crystal  space group  system  theory  result  expt.
cubic Ba₆TiO₈  Fm3̄m, no. 225  -  rigid-ion Morse (force field)  Hill shear modulus 34.38 GPa; VRH Young's modulus 86.58 GPa; C11 121.7 GPa; C12 28.98 GPa; C44 28.12 GPa; ν_VRH 0.259  -
cubic C₄H₁₂Br₄FeAs  F4̄3m, no. 216  under an applied pressure of 2 GPa  r²SCAN+D3(BJ)  hole eff. mass (directional harmonic avg.) 0.879 m₀; largest local spin magnetic moment μ_spin 3.829 μB  -
orthorhombic TaTi₃C₂Ge₂  Pmm2, no. 25  -  r2SCAN  mean atomic volume 14.3 Å³ per atom  -
VRhCoNi  Pmmm  -  PBEsol  electronic density of states near the Fermi level (within about 0.2 eV) 0.625 states/eV per atom; average Fermi velocity 2.856 10⁵ m/s; spin polarisation in the vicinity of the Fermi level -37.74 %; largest local spin magnetic moment μ_spin 0.703 μB; spin-orbit-induced magnetic anisotropy energy (positive for an easy axis) 0.007 meV per atom; magnetocrystalline anisotropy constant K (K > 0 for an easy axis) 0.092 MJ/m³  -
monoclinic Pb₇SnS₆Se₂  C2/m, no. 12  biaxially strained by -1.5% in the (100) plane, cell otherwise fixed  HSE06  theoretical energy band gap 0.45 eV  -
InGaBi2  C2/m  +0.8% biaxial strain in the (001) plane  SOGGA  electronic density of states near the Fermi level (within about 0.2 eV) 0.403 states/eV per atom  -
rhombohedral Mo₂Ti₃Hf₂N₇  R3m, no. 160  fixed Cr₂Ti₃Hf₂N₇ cell  r2SCAN  average nearest-neighbor distance 2.135 Å; mean distance d_avg of the 6 nearest atoms from the Mo site 2.173 Å  -
monoclinic BaSF  C2/m, no. 12  -  HSE06  mean atomic volume 22.9 Å³ per atom  volume 22.68 Å³/atom (293 K, diffraction)
hexagonal La₃CuHfSe₇  P6₃, no. 173  -  PET-OMat-S (machine-learned potential)  C44 19.68 GPa; ν_VRH 0.329; speed of sound (longitudinal, polycrystalline) 3.356 km/s; transverse wave speed cT in a polycrystalline solid 1.693 km/s; Debye temperature from elastic constants 188.9 K  -
orthorhombic IrB₂  Pmmn, no. 59  under an applied pressure of 20 GPa  r2SCAN  electronic density of states near the Fermi level (within about 0.2 eV) 0.247 states/eV per atom  -
Pb2BiSbTe5  P1  on the lattice of Sn2BiSbTe5  HSE06  theoretical energy band gap 0.52 eV  -
monoclinic ordered In₄PbAs₀.₅P₁.₅  Pm, no. 6  -  r²SCAN+rVV10  theoretical energy band gap 0.00 eV  -